* tetragonal TeMoO₆ (P4/mmm): r²SCAN (remark: doubtful) average DOS within approximately ±0.2 eV of the Fermi level 0.049 states/eV per atom
* Cd2SSe (P-4m2), -2% uniaxial strain along [100]: Stillinger-Weber (force field) (remark: without LO-TO splitting) ω_max(Γ) 369 cm^-1
* AuCu3-type ScIn3 (Pm-3m), -1.5% biaxial strain in the (111) plane: r²SCAN lattice parameter a 4.472 Å, density ρ 7.236 g/cm³, mean NN distance 3.132 Å, shortest center-to-vertex distance in the In coordination polyhedron 3.132 Å, maximum distance from In to its first-shell neighbors 3.191 Å, strain along the (111) plane normal 1.253 % [measured: unstrained ScIn3 (Cu3Au type, Pm-3m): a = 4.477 Å]
* orthorhombic KNiZrF₇ (Cmcm): r²SCAN net magnetic moment μ 0.2 Bohr magnetons per atom
* orthorhombic BiSbV₂O₈ (Imm2): PBE+U lattice parameter a 6.669 Å, b 6.969 Å, cell length c 6.400 Å
* trigonal Te (P3121), -1.5% uniaxial strain along [1-100]: PBEsol+D4 V/N 31 Å³/atom [measured: unstrained Te (P3121): volume 33.99 Å³/atom (diffraction)]
* tetragonal Hg₄SnSe₅ (I4/mmm): WC (remark: doubtful: it includes the strain energy of another functional's geometry) ΔE_f -0.4 eV/atom
* monoclinic YLuSi₂O₇ (C2), uniaxial strain ∥ [010]: +0.75%: GGA-PBEsol maximum distance from Y to its first-shell neighbors 2.334 Å, average strain perpendicular to the loading direction -0.237 %
* monoclinic ordered CuGaS₁.₅Se₀.₅ (Pc): GGA-PBEsol m_e* 0.11 m₀
* trigonal HfTa₂N₃ (P-3m1): MACE-MPA-0 (machine-learned potential) VRH shear modulus G 63.54 GPa, Hill Young's modulus E_H 178.2 GPa, elastic constant C11 398.1 GPa, elastic constant C12 281.0 GPa, elastic constant C13 259.5 GPa, elastic constant C33 354.6 GPa
* Ti₃SnS₈, 2D slab: GGA-PBEsol ΔE_f -1.1 eV/atom
* rhombohedral MgNiO₂ (R-3m), under biaxial strain of +2.4% in the (0001) plane: PW91 maximum spin magnetic moment on a single atom 1.544 μ_B
* BiCl3, sheet, +1.6% uniaxial strain in its plane, at right angles to a shortest lattice vector, other dimensions held: GGA-PBE ΔE vs. the undeformed cell -0.130 meV/atom, uniaxial stress (tension positive) 0.189 N/m
* trigonal Ga₅AlSb₆ (P3m1): PET-OMAD-S (machine-learned potential) min. optical phonon freq. at Γ (imag. as negative) 27.99 cm^-1
* tetragonal Ba₂SnTiO₆ (P4/mmm), under biaxial strain of +1.5% in the (001) plane: PET-OMat-S (machine-learned potential) V/N 14 Å³/atom
* cubic Fe (Fm-3m): GGA-PBE (remark: doubtful) K_0 287 GPa [measured: Fe (Im-3m): bulk modulus 170 GPa (isothermal)]
* monoclinic CuGaI₃Br (Cm): PBE+D3(BJ) lattice parameter a 13.18 Å, b 3.914 Å, cell length c 6.969 Å, density ρ 5.573 g/cm³, mean NN distance 2.688 Å, ∠(a, c) of the conventional cell 100.2 degrees
* Hf4NbN5 (I4/mmm): PET-MAD-S 1.6 (machine-learned potential) V/N 11 Å³/atom
* hexagonal ordered W₀.₅Mo₀.₅S₂ (P-6m2): GFN1-xTB (tight binding) (remark: doubtful: it relaxed to a cell whose proportions differ from the given one's by over 8%) calculated electronic band gap 0.9 eV [measured: W0.5Mo0.5S2 (alloy, P63/mmc): band gap 1.4 eV (photoluminescence at ambient conditions)]
* hexagonal CuPb₄P₃ (P-6m2), 1 GPa: GGA-PBEsol lattice parameter a 4.833 Å, cell length c 9.779 Å, density ρ 8.271 g/cm³, mean NN distance 2.666 Å, average first-shell bond length around the Pb site 3.045 Å
* trigonal Ge₂SiC (P3m1), 1.5 GPa: rev-vdW-DF2 (V − V_0)/V_0 -2.567 %
* hexagonal ZrSSe (P6₃mc): DFT-LDA (remark: doubtful) average DOS within approximately ±0.2 eV of the Fermi level 0.216 states/eV per atom
* Zr4S2Se3Te3 (P3m1): r2SCAN+rVV10+SOC average DOS within approximately ±0.4 eV of the Fermi level 0.382 states/eV per atom
* TaWCN (P3m1): PET-OMat-S (machine-learned potential) K_0 342 GPa
* Ta2VN3 (P-6m2): PET-OMat-S (machine-learned potential) VRH shear modulus G 193.3 GPa, Hill Young's modulus E_H 481.4 GPa, elastic constant C11 515.0 GPa, elastic constant C12 183.8 GPa, elastic constant C13 199.3 GPa, elastic constant C33 663.7 GPa
* tetragonal Cu₂FeSnSe₄ (I-42m): DFT-LDA average DOS within approximately ±0.2 eV of the Fermi level 0.471 states/eV per atom, spin polarisation in the vicinity of the Fermi level -33.35 %, maximum spin magnetic moment on a single atom 2.959 μ_B
* tetragonal ZrGeO₄ (P4/nbm): GGA-PBEsol density ρ 6.148 g/cm³, mean NN distance 1.870 Å, lattice parameter a 5.111 Å, cell length c 4.711 Å, average distance from the Zr site to its 6 nearest neighbors 2.194 Å
* orthorhombic Cu₃Ag₃Sn₂ (Pmm2): MACE-MPA-0 (machine-learned potential) ΔE_f 0.1 eV/atom
* monoclinic TiSi₂O₆ (C2), under biaxial strain of -2% in the (001) plane: GLLB-SC hole effective mass (harmonic mean over directions) 3.505 m₀
* rhombohedral ordered Ga₀.₇₅Al₀.₂₅Sb (R3m): GGA-PBEsol V/N 29 Å³/atom
* rhombohedral ordered Cd₀.₅Zn₀.₅SnO₃ (R3): HSE calculated electronic band gap 2.7 eV
* monoclinic Cu₂GeSe₃ (Cc): GGA-PBEsol density ρ 5.678 g/cm³, mean NN distance 2.377 Å, lattice parameter a 6.758 Å, b 11.76 Å, cell length c 6.808 Å, ∠(a, c) of the conventional cell 109.3 degrees [measured: a = 6.77, b = 11.862, c = 6.771 Å (single crystal, 293 K, single-crystal X-ray diffraction, on the paper's own axes); Cu2GeSe3 (tetragonal): density 5.57 g/cm³ (directly measured)]